Simulation summary

| Compound | Space group | measured | Method | Theoretical electronic band gap [eV] |
|---|---|---|---|---|
| AgBS2 | C2/c, No. 15 | - | HSE06 | 2.40 |
| CeSr2LiSe4 | P2/m, No. 10 | - | HSE06 | 2.24 |
| SnCl4·3H2O | P21/c | - | r²SCAN+rVV10 | 3.96 |
| PdCaTe | P6_3/mmc, No. 194 | - | HSE06 | 0.23 |
| NbTiCP | P-3m1, No. 164 | - | r²SCAN | 0.00 |
| Ca2Sb | I4/mmm, No. 139 | - | HSE06 | 0.43 |
| Sn2ClF3 | P21/m | - | r²SCAN+rVV10 | 3.32 |
| N2TeS2 | C2/m, No. 12 | - | HSE06 | 1.08 |
| FrAgF6 | R-3m | - | HSE06 | 3.53 |
| VMn2NaF8 | Cmmm, No. 65 | - | HSE06 | 3.40 |
| CHAgO2 | Pccn, No. 56 | - | r²SCAN+rVV10 | 2.94 |
| C11H14ClN3O2S | P-1, No. 2 | - | HSE06 | 4.32 |
| RhBiO3 | R3c, No. 161 | RhBiO3 (Pnma): band gap 1.3 eV (powder, diffuse reflectance) | r²SCAN | 0.78 |
| hafnium tin carbide | R3m, No. 160 | - | HSE06 | 0.00 |
| Cu4HfSc | F-43m, No. 216 | - | r²SCAN | 0.00 |
| Tl2Ag2HfSe4 | C2/m | - | r²SCAN+rVV10 | 0.76 |